According to DFT-r2SCAN, orthorhombic CaMgRh2O5 in Pbam has a cell volume per atom of 10.7 A^3/atom. In the lab, VO2 (P21/c) shows a volume of 9.84 Å³/atom (diffraction). At the r2SCAN+U level, orthorhombic vanadium dioxide (VO2) in Pbcn shows a cell volume per atom of 9.8 A^3/atom. At the DFT-r2SCAN level, Ta5C3 in C2/m shows a cell volume per atom of 13.2 A^3/atom. According to r2SCAN+U+rVV10, monoclinic Cr3O8 in C2/m has a cell volume per atom of 12.4 A^3/atom. At the r2SCAN+rVV10 level, hexagonal LiMoAsS in P63mc shows a cell volume per atom of 16.0 A^3/atom. At the r2SCAN+U level, monoclinic CaTiP2O6 in P21 shows a cell volume per atom of 12.9 A^3/atom. At the DFT-r2SCAN level, tetragonal Cr2MnGe in I-4m2 shows a cell volume per atom of 13.7 A^3/atom. According to DFT-r2SCAN, triclinic BaAu3GaS4 in P-1 has a cell volume per atom of 26.0 A^3/atom. At the DFT-r2SCAN level, orthorhombic ordered Sc0.75Al0.25N in Cmc21 shows a cell volume per atom of 11.1 A^3/atom. At the DFT-r2SCAN level, Ti5Si4 in P41212 shows a cell volume per atom of 15.1 A^3/atom. At the DFT-HSE06 level, SnTcO4 in I41md shows a cell volume per atom of 11.5 A^3/atom. At the DFT-r2SCAN level, CaNi5N4 in P-1 shows a cell volume per atom of 12.3 A^3/atom. At the DFT-r2SCAN level, orthorhombic HfFeSi3 in Immm shows a cell volume per atom of 14.2 A^3/atom. According to DFT-PBEsol, D88 Mn5Ge3 has a cell volume per atom of 13.0 A^3/atom. According to r2SCAN+rVV10, InSnBSe5 in P3 has a cell volume per atom of 23.9 A^3/atom. According to r2SCAN+rVV10, rhombohedral SnWO3 in R3m has a cell volume per atom of 15.1 A^3/atom.